YRu (P6_3/mmc) | r2SCAN meta-GGA | mean Bader charge on yttrium atoms: 1.59 e | mean Bader charge on ruthenium atoms: -1.59 e
C20H16N4O16Yb2 (P-1) | r²SCAN+rVV10 | calculated Eg: 0.40 eV
Na3TeCl7 (Cm) | r²SCAN+rVV10 | formation energy from the elements: -1.47 eV per atom
Ag3Mg2USe6 (C2/m) | r2SCAN meta-GGA | magnetic moment per atom: 0.00 μ_B/atom
Zn3PI2Br (Pm) | r²SCAN+rVV10 | average electron effective mass: 0.23 mₑ
CdC4O4·2H2O (P2_1/c) | r²SCAN+rVV10 | Bader volume averaged over Cd sites: 14.9 Å3 | Bader volume averaged over H sites: 1.5 Å3 | Bader volume averaged over C sites: 7.1 Å3 | Bader volume averaged over O sites: 16.2 Å3
Li4CaAs2 (R-3m) | r2SCAN meta-GGA | average electron effective mass: 0.44 mₑ
G-phase Mg6Ni16Ge7 | r2SCAN meta-GGA (remark: metallic, and in good metals electrons carry most of the heat) | bulk/shear modulus ratio: 2.28 | longitudinal wave velocity: 5.79 km s⁻¹ | speed of sound (transverse waves): 3.04 km s⁻¹ | average speed of sound: 3.40 km s⁻¹ | characteristic Debye temperature Θ: 432 K | minimum lattice thermal conductivity κ_min: 1.2 W m⁻¹ K⁻¹
Ru3Ir (Pmmn) | r2SCAN meta-GGA | wavelength of the reflectance dip: 690 nm | minimum reflectance of the dip: 64 %
Nd2CuGe2O8 (Cm) | r2SCAN meta-GGA (remark: 4f levels left out; 4f moments left out) | linear pressure coefficient of Eg: -7.5 meV/GPa | calculated band gap volume deformation potential: 0.69 eV | calculated aV (lowest direct gap): 1.78 eV | volume dependence of the magnetic moment, ∂ln m/∂ln V: 0.23 | bulk modulus under hydrostatic loading: 92.1 GPa
AgAuSn (R-3m) | r2SCAN meta-GGA | ε″ (interband, 3 eV): 15 | ε″ (interband, 5 eV): 4.7
olivine LFP | r²SCAN+U | largest on-site spin moment (sphere-integrated): 3.49 μB | mean spin splitting ⟨ΔEs⟩ of the filled bands (topmost 1 eV): 0.002 eV | mean spin splitting ⟨ΔEs⟩ of the empty bands (lowest 1 eV): 0.002 eV | ΔE (lowest non-altermagnetic order minus lowest altermagnetic order): 0.1 meV per magnetic atom; vs lab value: ordered moment 4.09 μB (for Fe)